First-principles data

Formula; Space group; System; measured; Method; Remark; Result
cubic In4LaCa; F-43m; -; -; DFT (PBEsol); -; cell volume per atom 26 A^3/atom
MoCo5Pt6; Immm; at 6 GPa; -; MS-B86bl; -; "electronic DOS in a window of about ±0.4 eV centered on the Fermi energy 0.737 states/eV per atom; spin polarisation in the vicinity of the Fermi level -38.87 %; largest single-site spin moment (m_max) 2.024 μB"
monoclinic TiSnZr2Te8; C2/m; +3% biaxial strain in the (001) plane; -; rev-vdW-DF2; -; cell volume per atom 32 A^3/atom
orthorhombic Mg4CaBaAs4; Cmme; -; -; DFT (PBEsol); -; formation enthalpy -0.8 eV/atom
wadsleyite (Mg2SiO4); Imma; +2.4% biaxial strain in the (001) plane; unstrained Mg2SiO4 (Imma): volume = 9.63 Å³/atom (diffraction); r2SCAN meta-GGA; -; cell volume per atom 10 A^3/atom
tetragonal SnPt4Sc5; P4/mmm; -; -; vdW-DF; doubtful: it includes the strain energy of another functional's geometry; formation enthalpy -1.1 eV/atom
C20H8N2S4; P21; -; -; HSE06+D3(BJ); -; theoretical band gap 2.5 eV
monoclinic MnNb2Se4; C2/m; spins ferromagnetic; -; HLE17; -; net spin moment 0.7 μB/atom
monoclinic SBr3; Cm; -; -; HSE06+D3; doubtful; harmonic mean of the directional hole effective masses 4.067 m_0
monoclinic ZnMgSSe; Pm; -1.6% biaxial strain in the (001) plane; -; DFT (PBEsol); -; cell volume per atom 22 A^3/atom
β-acetonitrile (C2H3N); Cmc21; -; a = 6.187, b = 5.282, c = 7.887 Å (206 K, diffraction, on the paper's own axes); HSE06+D3; doubtful: two programs disagree under rVV10; a-axis lattice constant 6.001 Å
monoclinic FeSbTe; P21/c; +2.25% uniaxial strain along [100]; -; revPBE0; -; theoretical direct gap Eg,dir 1.567 eV
In6AlAs6P; R3m; -3% biaxial strain in the (0001) plane; -; PET-MAD-S 1.6 (machine-learned potential); -; cell volume per atom 26 A^3/atom
VPtGa; Cmcm; -4.5% uniaxial strain along [010]; -; r2SCAN meta-GGA; -; net spin moment 0.0 μB/atom
trigonal Fe3LaSr2O9; P-3m1; -; -; DFT (PBEsol); -; cell volume per atom 11 A^3/atom
LuPd3Au; P-1; -; -; PET-OMAD-S (machine-learned potential); -; "Hill shear modulus 47.53 GPa; Hill-averaged Young's modulus 128.4 GPa; frequency of the highest optical mode at Γ in the computed cell 164.4 cm⁻¹; ΔE relative to the Cm configuration 11.60 meV per atom; Poisson's ratio νH in the Hill approximation 0.351; longitudinal wave speed cL in a polycrystal 3.876 km/s"
rhombohedral Cu2Pd3; R-3m; on the lattice of Ni3Cu2; -; DFT (PBEsol); -; electronic DOS in a window of about ±0.2 eV centered on the Fermi energy 0.725 states/eV per atom
orthorhombic ZnPd3O6; Cmmm; -; -; DFT (PBEsol); -; theoretical direct gap Eg,dir 0.254 eV
tetragonal BiGaIn6; P4/mmm; -; -; r2SCAN meta-GGA; -; formation enthalpy 0.1 eV/atom
rhombohedral MgGeO3; R32; -; MgGeO3 (R-3): highest zone-centre phonon = 719 cm⁻¹ (powder, 293 K, Raman spectroscopy); SevenNet-l3i5 (machine-learned potential); without LO-TO splitting; ω_max(Γ) 685 cm⁻¹
Ni2In-type NiMnSi; -; -; NiMnSi (Pnma): saturation moment per atom = 0.773 μB (300 K, at 20 kOe); r2SCAN meta-GGA; -; net spin moment 1.2 μB/atom
AuCu3; Pmm2; -; AuCu3 (phase not stated): formation enthalpy = -6.84 kcal/mol (298.15 K); DFT (PBEsol); -; formation enthalpy 0.0 eV/atom
β-Ga2Se3; Cc; -0.5% uniaxial strain along [010]; unstrained Ga2Se3 (β, Cc): band gap = 1.96 eV (300 K, indirect, electroabsorption); HSE06 hybrid DFT; -; theoretical band gap 2.1 eV
PtNi3Si2; P-6m2; at 4.5 GPa; -; TM; -; electronic DOS in a window of about ±0.2 eV centered on the Fermi energy 0.540 states/eV per atom
rock-salt YN; Fm-3m; -0.75% uniaxial strain along [001]; unstrained YN (Fm-3m): volume = 14.50 Å³/atom (diffraction); TM; -; cell volume per atom 15 A^3/atom
tetragonal CuPt4Ir3; P4/mmm; -; -; HSE06 hybrid DFT; -; cell volume per atom 14 A^3/atom
tetragonal In2Co2Ir2ZrHf; P-4m2; -; -; DFT (PBEsol); -; "elastic stiffness constant C44 99.15 GPa; Poisson's ratio νH in the Hill approximation 0.333; longitudinal wave speed cL in a polycrystal 4.681 km/s; aggregate shear-wave velocity VS 2.343 km/s; θD from the mean sound velocity 310.8 K"
trigonal Ti4S5Se2Te; P3m1; on the lattice of Mo4S5Se2Te; -; DFT-LDA; -; "electronic DOS in a window of about ±0.4 eV centered on the Fermi energy 0.629 states/eV per atom; spin polarisation in the vicinity of the Fermi level 1.60 %; largest single-site spin moment (m_max) 0.180 μB"
rhombohedral VBO3; R-3; -; -; TPSS; not the ground state; effective mass of electrons 3.62 m_0
tetragonal InZn3Ca; I4mm; -; -; r2SCAN-L; -; theoretical band gap 0.0 eV
monoclinic CoAuNa2O4; Pm; at 6 GPa; -; vdW-DF-C09; -; net spin moment 0.0 μB/atom
rhombohedral Cu3Se2; R32; +2.4% biaxial strain in the (0001) plane; -; HSE12s; -; electronic DOS in a window of about ±0.2 eV centered on the Fermi energy 0.505 states/eV per atom